Simulation summary

SrIrRhO₆ (P312, #149) by MVS => average DOS within approximately ±0.2 eV of the Fermi level 0.512 states/eV per atom, degree of spin polarisation around E_F 59.45 %, largest local spin magnetic moment μ_spin 1.030 μ_B
Ti₃Ir₂PtAl₃ (P-62m, #189) by LDA => average DOS within approximately ±0.2 eV of the Fermi level 0.469 states/eV per atom
MoRh₂ (Cmcm, #63) by r2SCAN => theoretical energy band gap 0.00 eV [expt.: MoRh2 (ε, hexagonal, P63/mmc): band gap = 0 eV (a metal, no gap)]
VTaC (P21/m), on the lattice of TiTaC by HSE06 => average DOS within approximately ±0.2 eV of the Fermi level 0.269 states/eV per atom
Zn2AlGa3O8 (R-3m) by PBEsol => mean atomic volume 10.1 Å3/atom
TiPdAg₂ (Pmmn, #59) by MACE-MPA-0 (machine-learned potential) => minimum optical phonon frequency ω_min at the Γ point (imaginary modes negative) 63.81 cm-1
CsSnH (Ama2, #40), shear strain of +2.25% between the [010] and [100] directions by HSE06 => mean NN distance 2.166 Å, minimum distance from H to its nearest neighbors 1.798 Å, maximum first-shell H–neighbour separation r_max 1.798 Å
NbZnI₄ (C2/m, #12) by r2SCAN+D3(BJ) (remark: without LO-TO splitting) => highest optical phonon frequency at Γ 214 cm-1
ordered Al₀.₅Ga₀.₅ (P-6m2, #187) by vdW-DF3-opt1 => mean atomic volume 17.2 Å3/atom
niobium subnitride (P4₂/mnm, #136) by r2SCAN+SOC => theoretical energy band gap 0.00 eV [expt.: Nb2N (phase not stated): band gap = 0 eV (a metal, no gap)]
Mg₂CdZnSe₄ (P-42m, #111) by SevenNet-0 (machine-learned potential) => mean atomic volume 26.8 Å3/atom
Cu3AsTe4 (I-42m) by PET-OMat-S (machine-learned potential) => C44 21.04 GPa, ν (Hill average) 0.365, longitudinal sound velocity v_l (polycrystalline) 3.516 km s⁻¹, S-wave velocity of the polycrystalline material 1.618 km s⁻¹, Debye characteristic temperature from elastic data 180.6 K
Cs₂RbPF₆ (Fm-3m, #225) by PET-MAD-S 1.6 (machine-learned potential) => bulk modulus B 35 GPa
Ca₂LaNbO₆ (R3, #146), biaxial ε_∥ = -1%, (0001) plane by PBEsol => elastic strain energy 2.205 meV per atom, average in-plane stress (σ_xx + σ_yy)/2 (tensile > 0) -2.514 GPa
BaBi₂O₄ (R-3m, #166) by rMGGAC => electron band mass 1.63 m₀
KCdTlCl₆ (P312, #149) by HSE06 (remark: without LO-TO splitting) => highest optical phonon frequency at Γ 252 cm-1
AlSn₃C₃N (Pm, #6) by PBEsol => formation enthalpy 0.36 eV atom⁻¹
half-Heusler LiMgP by PBEsol => maximum phonon frequency at Γ (simulation cell) 347.5 cm-1
BaYSb (P4/nmm, #129), with the lattice vectors of BaCaSb by HSE12s+SOC => theoretical energy band gap 0.00 eV
Ta₅Rh (P4/mmm, #123), (001) in-plane biaxial strain of +2%, no out-of-plane cell relaxation by r2SCAN (remark: without LO-TO splitting) => highest optical phonon frequency at Γ 178 cm-1
salt of tartar (P6₃/mcm, #193) by r2SCAN => mean atomic volume 14.9 Å3/atom [expt.: K2CO3 (P21/c): volume = 15.71 Å³/atom (diffraction)]
Ga3Al4N7 (R3m) by LDA => hole conductivity effective mass (directional harmonic mean) 0.660 m₀
chalcopyrite silver thioaluminate, +2% [001] uniaxial strain by vdW-DF-C09 => mean atomic volume 21.1 Å3/atom [expt.: unstrained AgAlS2 (I-42d): volume = 20.80 Å³/atom (diffraction)]
Ba₂SnF₈ (C2/m, #12) by MS1 (remark: doubtful) => hole conductivity effective mass (directional harmonic mean) 2.859 m₀
Ba₂SrRuO₆ (I4/m, #87) by PBEsol (remark: not the ground state) => unit-cell parameter a 5.934 Å, lattice constant c 8.606 Å, ρ 6.129 g/cm^3, mean NN distance 2.121 Å
Sc2Te3 (R-3c) by PET-OMAD-S (machine-learned potential) => modulus of rigidity (Hill average) 24.19 GPa, polycrystalline Young's modulus (Hill) 61.72 GPa, C11 69.71 GPa, C12 25.88 GPa, C13 36.27 GPa, C33 80.80 GPa
V₂MoCr (Immm, #71) by PBEsol => mean atomic volume 13.0 Å3/atom
LaNi₃Cu₂ (P6/mmm, #191) by LDA (VWN) => average DOS within approximately ±0.4 eV of the Fermi level 0.672 states/eV per atom
CuAl₃ (P2/c, #13) by EAM (force field) => mean atomic volume 15.5 Å3/atom
K2Cd2OSe2 (C2/m), -1.5% biaxial strain in the (010) plane by HSE06 => minimum optical phonon frequency ω_min at the Γ point (imaginary modes negative) 65.46 cm-1
CdHg₅S₄Se₂ (P1, #1) by HISS+SOC => theoretical energy band gap 1.78 eV
Cu2FeI4 (I-42m) by LDA => average DOS within approximately ±0.4 eV of the Fermi level 0.508 states/eV per atom, largest local spin magnetic moment μ_spin 3.137 μ_B